First-principles data

r²SCAN run on orthorhombic ε-gallia finished: cell volume per atom = 10.2 Å3/atom [experimental value: Ga2O3 (C2/m): volume 10.44 Å³/atom (273 K, diffraction)]
r²SCAN run on ZrHf3C3O in Pmmm finished: E_f = -1.62 eV atom⁻¹
MACE-MPA-0 (machine-learned potential) run on cadmium metastannate in Cm, biaxial ε∥ = -1%, (100) plane finished: total energy per atom referenced to zero strain = 2.580 meV per atom, avg. in-plane stress (+ = tension) = -3.202 GPa
rev-vdW-DF2 run on WZrSe4 in P2/m finished: volumetric mass density = 7.387 g/cm3, mean distance to the closest neighbouring atom = 2.598 Å, a = 6.095 Å, b lattice parameter = 3.518 Å, cell length c = 6.196 Å, conventional-cell β = 90.01 deg
PBE run on WHfN2 in P-6m2, biaxial ε∥ = +2.4%, (0001) plane finished: electronic density of states near the Fermi level (within about 0.2 eV) = 0.392 states/eV per atom, average electron speed at the Fermi level = 2.985 10⁵ m/s, total energy per atom referenced to zero strain = 20.36 meV per atom, avg. in-plane stress (+ = tension) = 11.73 GPa
PET-OMAD-S (machine-learned potential) run on Li3SbO4 in I4/mmm, +2.4% biaxial strain in the (001) plane finished: total energy per atom referenced to zero strain = 9.753 meV per atom, avg. in-plane stress (+ = tension) = 6.623 GPa
PBE run on PbMgLi2 in Fm-3m finished: electronic density of states near the Fermi level (within about 0.2 eV) = 0.248 states/eV per atom, average electron speed at the Fermi level = 8.716 10⁵ m/s
PBEsol run on La2O3 in P6/mmm, -1% biaxial strain in the (0001) plane finished: lowest optical phonon frequency at Γ (imaginary shown as negative) = 77.97 cm^-1, mean electronic dielectric constant ε∞ = 3.748, directionally averaged long-wavelength refractive index = 1.936 [experimental value: unstrained La2O3 (P-3m1): electronic permittivity 4 (from refractive index squared), refractive index 2.03 (at 589 nm, only one index listed)]
PBEsol run on SiSn in R-3m, biaxial ε∥ = -1%, (11-20) plane finished: cell volume per atom = 26.5 Å3/atom
PBE+D3(BJ) run on bismuth disulfide in C2/m, biaxial ε∥ = -1%, (001) plane finished: total energy per atom referenced to zero strain = 1.896 meV per atom, avg. in-plane stress (+ = tension) = -1.266 GPa
PBE run on Pt2GeSi in P2_1/m finished: E_f = -0.57 eV atom⁻¹
PBE run on GaAuSi in F-43m finished: volumetric mass density = 8.545 g/cm3, mean distance to the closest neighbouring atom = 2.650 Å, a = 6.119 Å, average distance from the Au site to its 4 nearest neighbors = 2.650 Å